DFT results

LiBiBr4 [No. 12], two-dimensional crystal, 1 layer by DFT-r2SCAN → IP 7.27 eV
GdInN2 [No. 166], (11-20) facet, 3.5 Å film by DFT-r2SCAN → electron affinity χ 3.17 eV
CuZnS2 [No. 156] by PBE+D4 (remark: doubtful: it includes the strain energy of another functional's geometry) → ΔE_f -0.53 eV/atom
beta-TaNO [No. 14], (001) facet, 10.1 Å film by BLYP → electron affinity χ 4.85 eV
VRuSi [No. 216] by DFT-PBEsol → cell volume per atom 15.1 Å³ per atom
antifluorite Li2O, Na_Li, 1 in 16 by PBE+D3 → theoretical largest E_g near the Fermi energy 4.866 eV, theoretical energy gap between occupied and unoccupied states 4.866 eV [measured: undoped Li2O (Fm-3m): optical gap 6.6 eV (optical absorption)]
SnGeSSe [P21/m], sheet, 2 layers by rev-vdW-DF2 → IP 4.88 eV
Ga2AlSb3 [No. 156], Ga_Sb[0] (site 1 of 6), 36-atom cell, from the pure elements by PET-OMat-S (machine-learned potential) → E_f 0.99 eV